First-principles data

* ordered Sn0.25Si0.75C (P-43m): GGA-PBEsol mean clamped-ion dielectric constant 8.021, zero-frequency electronic refractive index (directional average) 2.832, refractive index difference ne − no 0.000
* ZrHf2ScN (Cmcm): GGA-PBEsol D_calc 9.285 g/cm³, mean nearest-neighbour distance 2.359 Å, cell length a 3.169 Å, unit-cell parameter b 11.96 Å, lattice constant c 9.575 Å, average distance between Zr and its 2 nearest neighbours 2.397 Å
* ordered GeTe0.5Se0.5 (Pmc21), free-standing 2D crystal, number of layers: 1: PBE0@PBE E_vac − E_CBM 3.02 eV
* vanadium(III) chloride (R-3), free-standing 2D crystal, number of layers: 1: LDA total magnetic moment per atom 0.50 μ_B/atom
* zircon-type ZrSiO4: PBE0@PBE computed band-gap energy 7.49 eV [observed: band gap 7.1 eV (estimate from synchrotron-excited luminescence spectra)]
* corundum-type gallium oxide (0001) surface, 9.0 Å thick layer: HSE06@PBE VBM depth below vacuum 8.27 eV
* ordered SnS1.5Te0.5 (110) surface (Imm2), 16.3 Å thick layer: GGA-PBEsol (remark: doubtful: it includes the strain energy of another functional's geometry) surface energy 0.39 J/m²
* ordered Ga0.5Al0.5N (P3m1), substitutional Ge impurity at the Al site (Ge_{Al}) (site 2 of 3), substitution level 1/12: vdW-DF-C09 (remark: doubtful: it includes the strain energy of another functional's geometry) substitution energy E_sub 4.47 eV
* GaAl3N4 (Pm), neutral N vacancy (site 1 of 4), 32-atom cell: GGA-PBEsol net magnetic moment of the simulation cell (spin only) 0.999 μ_B, maximum site-projected spin moment 0.175 μ_B
* ordered NiGe0.5Si0.5 (010) surface (Pmc21), 16.9 Å thick layer: BLYP mean density of states in a window of roughly ±0.2 eV centred on EF 0.420 states/eV per atom
* ordered HfMo0.5W0.5O5 (Cm): MACE-MPA-0 (machine-learned potential) volume 14.6 Å3/atom
* TiSiC2 (11-20) surface (R3m), 7.9 Å thick layer: HSE computed band-gap energy 1.46 eV